First-principles data

- InGaN2 [P3m1], (11-20) surface, 8.4 Å film: HSE06@PBE theoretical smallest direct gap 1.695 eV [observed: In0.5Ga0.5N (alloy, wurtzite, P63mc): band gap 1.75 eV (film, 295 K, optical absorption)]
- Ga3Te2Se [#12]: HSE06@PBE theoretical smallest direct gap 1.252 eV [observed: Ga3Te2Se (alloy, C2/m): band gap 1.78 eV (nanostructure, room-temperature photoluminescence)]
- Al2BP3 [#119]: HSE06@PBE theoretical smallest direct gap 1.808 eV
- AlNaSi(100) slab [#129], 4.1 Å slab: LDA theoretical smallest direct gap 0.318 eV
- NaBiS2 [R-3m]: LDA theoretical smallest direct gap 1.483 eV [observed: NaBiS2 (alloy, Fm-3m): band gap 1.4 eV (nanostructure, optical absorption)]
- ordered Hf0.5Zr0.5O2(001) slab [#11], 7.1 Å slab: HSE06@PBE (remark: doubtful: the cells may differ in a second way, such as a distortion that only some of them made, so their differences needn't come from the stated change) theoretical smallest direct gap 5.531 eV
- InGaO3 [R-3], (0001) surface, 9.4 Å film: HSE06@PBE theoretical smallest direct gap 3.483 eV [observed: bulk InGaO3 (β-Ga2O3 type, C2/m): band gap 3.3 eV (approximate)]
- Al3PAs2(010) slab [#44], 12.0 Å slab: HSE06@PBE theoretical smallest direct gap 2.252 eV
- Nb2S5 [#59], two-dimensional crystal, 2 layers thick: rVV10 theoretical smallest direct gap 0.860 eV
- Zn2BeS3 [#156]: r2SCAN theoretical smallest direct gap 3.404 eV
- GaAl2As3(010) slab [#44], 18.3 Å slab: HSE06@PBE theoretical smallest direct gap 2.223 eV
- 2H-SnS2 [#164], two-dimensional crystal, 2 layers thick: r2SCAN+rVV10 theoretical smallest direct gap 2.130 eV [observed: bulk SnS2 (CdI2 type (C6), P-3m1): smallest direct gap 2.88 eV (direct transition, optical absorption)]
- GaLiSSe(100) slab [#31], 5.8 Å slab: HSE06@PBE theoretical smallest direct gap 3.020 eV
- monoclinic InSe [C2/m], sheet, 2 layers: PBE+D3(BJ) theoretical smallest direct gap 1.630 eV [observed: bulk InSe (layered): smallest direct gap 1.42 eV (optical)]
- Bi2O2Se [#139]: WC theoretical smallest direct gap 1.317 eV
- LiI, film with its surfaces parallel to the (110) planes, t ≈ 11 Å, outermost I atoms replaced with Cl: HSE06@PBE theoretical smallest direct gap 3.772 eV
- Be4Mg2P3N(010) slab [#8], 3.5 Å slab: PBEsol theoretical smallest direct gap 2.427 eV
- rocksalt ZnO(110) slab, 10.7 Å slab: HSE06 theoretical smallest direct gap 1.444 eV [observed: bulk ZnO (P63mc): band gap 3.3 eV (298 K)]
- Ge3H, two-dimensional crystal, Cl substituted for the outermost H atoms: MS2 theoretical smallest direct gap 0.656 eV
- Lu4S5O [C2]: HSE06+D3(BJ) theoretical smallest direct gap 3.602 eV
- ZrHf2S6 [#148]: HSE06@PBE theoretical smallest direct gap 2.443 eV
- chalcopyrite CuInSe2 [I-42d], (110) surface, 6.1 Å film: PBEsol theoretical smallest direct gap 0.944 eV [observed: bulk CuInSe2 (chalcopyrite, I-42d): band gap 1.0 eV (direct)]
- InTe [#194]: r2SCAN theoretical smallest direct gap 0.807 eV [observed: InTe (P63/mmc): band gap 1.8 eV (film, 2 layers, scanning tunnelling spectroscopy)]
- SnPtS4 [P2/m], sheet, 3 layers: HSE06@PBE theoretical smallest direct gap 2.110 eV
- BiSrO2Cl(100) slab [#63], 11.4 Å slab: PBE+D3(BJ) theoretical smallest direct gap 1.502 eV [observed: bulk BiSrO2Cl (Cmcm): band gap 3.5 eV (powder)]
- SiO2, film with its surfaces parallel to the (001) planes, thickness ≈ 9 Å: PBE+D3 theoretical smallest direct gap 3.534 eV
- Mg2AsI(11-20) slab [#160], 11.2 Å slab: HSE06@PBE theoretical smallest direct gap 1.959 eV
- rocksalt RbCl(001) slab, 19.6 Å slab: PBE theoretical smallest direct gap 4.924 eV [observed: bulk RbCl (Fm-3m): band gap 8.3 eV]
- 4H-Ge [P63/mmc], (0001) surface, 20.0 Å film, hydrogen-capped: HSE06 theoretical smallest direct gap 0.639 eV
- columbite-type SnO2(001) slab, 5.3 Å slab: r2SCAN theoretical smallest direct gap 1.411 eV [observed: SnO2 (Pbcn): band gap 3.74 eV (film, optical transmission)]
- W2MoSi6 [C222]: HSE06 theoretical smallest direct gap 0.997 eV
- zincblende CuCl [#216]: HSE06+D3(BJ) theoretical smallest direct gap 2.340 eV [observed: band gap 3.4 eV (sphalerite, 4.2 K, direct)]